K2NbO6Ta (#8) (+2% uniaxial strain along [001], other dimensions held) was studied in DFT-PBEsol, where its static permittivity equals 80.0. In the lab, KTa0.50Nb0.50O3 (alloy) shows a static permittivity of 290 (at 12.5 GHz, 350 nm film on R-plane sapphire, resonant cavity).
InO6Sr2W (#225) was studied in DFT-PBEsol, where its bulk modulus equals 164 GPa.
Within MS1, Pb2TiBiSe6 (R-3) (-3% biaxial strain in the (0001) plane) is found to have a theoretical band gap of 0.00 eV.
AlAsInP (#160) was studied in DFT-r2SCAN, where its theoretical band gap equals 1.25 eV.
1T-CCl2Sc2 was studied in rev-vdW-DF2, where its mean electron mass equals 0.52 m_e.
β-MgMoO4 (C2/m) (+4.5% uniaxial strain along [100]) was studied in DFT-HSE06, where its theoretical smallest direct gap equals 5.279 eV, its energy relative to the unstrained cell equals 8.754 meV/atom and its uniaxial stress, positive in tension equals 4.791 GPa. As measured, MgMoO4 (C2/m) has an optical gap of 4.97 eV (the energy at which the edge's Urbach tails converge, from 100 to 500 K, by optical absorption, on a single crystal).
AsLiZn (#186) was studied in DFT-PBEsol, where its hole mass (harmonic mean over directions) equals 0.150 m_e, its shear modulus (Hill average) equals 37.57 GPa, its Young's modulus (Hill average) equals 94.00 GPa, its elastic constant C11 equals 120.0 GPa and its elastic constant C12 equals 57.24 GPa.
CuFe3Pt4 (#123) was studied in DFT-PBEsol, where its lattice constant a equals 2.701 Å, its lattice constant c equals 14.65 Å, its density equals 15.71 g/cm³ and its mean distance to the nearest neighbour equals 2.638 Å.
Al3As4Ga2Sb (#44) was studied in PET-OMat-S (machine-learned potential), where its bulk modulus equals 60 GPa.
Within MACE-MPA-0 (machine-learned potential), C3Hf4Zn (#194) is found to have a shear modulus (Hill average) of 113.0 GPa, a Young's modulus (Hill average) of 274.4 GPa, an elastic constant C11 of 381.6 GPa, an elastic constant C12 of 108.9 GPa, an elastic constant C13 of 76.73 GPa and an elastic constant C33 of 216.4 GPa.
Within DFT-PBEsol, Cl6HgMnNa2 (#146) is found to have an energy of formation of -1.23 eV/atom.
Within TASK, stannite-type Cu2HgSiTe4 is found to have a theoretical band gap of 0.57 eV.
AlGaPt2Zr2 (#187) was studied in DFT-HSE06, where its density of states within about 0.2 eV of the Fermi level equals 0.445 states/eV per atom.
CdI2-type NiO2 was studied in r2SCAN+D3(BJ), where its bulk modulus equals 82 GPa.
Within PET-MAD-S 1.6 (machine-learned potential), CoPdZn6 (#123) is found to have a volume of 13.2 Å³/atom.
AgCoW2 (#25) (at 4 GPa) was studied in MACE-MPA-0 (machine-learned potential), where its volume equals 14.6 Å³/atom.
Cu5Hg (#38) was studied in PET-MAD-S 1.6 (machine-learned potential) (remark: without LO-TO splitting), where its top optical phonon equals 220 cm-1.
VSn3S8 (P3m1) was studied in r2SCAN+D3(BJ) (remark: doubtful), where its lattice constant c equals 23.41 Å.
Within rVV10, tetragonal CHN (#107) (at 1 GPa) is found to have a lowest optical phonon at the zone centre (negative if imaginary) of 245.4 cm⁻¹.
Within DFT-PBEsol, CCoIr2Mg (#123) (remark: without LO-TO splitting) is found to have a top optical phonon of 539 cm-1.
Within DFT-r2SCAN, CdTiBr6 (R-3) is found to have an energy of formation of -1.30 eV/atom.
GeSe2 (#122) (+2.4% biaxial strain in the (001) plane) was studied in DFT-r2SCAN, where its hole mass (harmonic mean over directions) equals 0.534 m_e, its energy relative to the unstrained cell equals 1.498 meV/atom and its mean in-plane stress, positive in tension equals 0.361 GPa.
Cd2Hg2MgTe5 (#119) (+1% uniaxial strain along [001]) was studied in DFT-r2SCAN, where its theoretical smallest direct gap equals 0.604 eV.
C14H8S6 (#14) (at 3 GPa) was studied in rVV10, where its theoretical smallest direct gap equals 1.103 eV.